DFT results

Nb6RhNi [Pm-3]; r2SCAN; electrical resistivity at 300 K 76.7 μΩ·cm
Ti2WAl [P4/mmm]; r2SCAN; electrical resistivity at 300 K 25.2 μΩ·cm
Pd2AgGa [P4/mmm]; PBEsol; electrical resistivity at 300 K 4.8 μΩ·cm
Ti4C2GeZn [P-6m2, #187], on the lattice of Ti4C2GeSn; PBEsol; electrical resistivity at 300 K 26.0 μΩ·cm
ScZrNi4Ga2 [P-6m2, #187], on the lattice of LaZrNi4Ga2; PBEsol; electrical resistivity at 300 K 32.1 μΩ·cm
ZrTiSi2 [Pmn21]; PBEsol; electrical resistivity at 300 K 21.2 μΩ·cm
Mg3Rh2PdIn3 [P-62m, #189]; r2SCAN; electrical resistivity at 300 K 17.3 μΩ·cm
Pd3Ag [I4/mmm, #139]; r2SCAN; electrical resistivity at 300 K 14.6 μΩ·cm
LaCuGa2 [R-3m, #166]; PBEsol; electrical resistivity at 300 K 28.2 μΩ·cm
AlB2-type MgB2 [P6/mmm, #191]; r2SCAN; electrical resistivity at 300 K 6.5 μΩ·cm [experiment: resistivity = 14.4 μΩ cm (polycrystal, 300 K, fully dense, minor MgO, four-probe)]
PdSb2 [Pnnm, #58]; r2SCAN; electrical resistivity at 300 K 18.2 μΩ·cm [experiment: PdSb2 (pyrite-type cubic, Pa-3): resistivity = 75.9 μΩ cm (single crystal, 300 K, four-probe resistivity)]
CaSc3 [P-6m2]; PBEsol (remark: doubtful); electrical resistivity at 300 K 134.6 μΩ·cm
Ta2Pd [I4/mcm, #140], on the lattice of Ta2Ni; r2SCAN; electrical resistivity at 300 K 54.4 μΩ·cm
WTaNbAl9 [Fmm2, #42]; r2SCAN; electrical resistivity at 300 K 50.3 μΩ·cm
HfZrGa2 [Amm2]; r2SCAN; electrical resistivity at 300 K 23.7 μΩ·cm
BaPt2Ga2 [I4/mmm], on the lattice of BaAu2Ga2; PBEsol; electrical resistivity at 300 K 31.7 μΩ·cm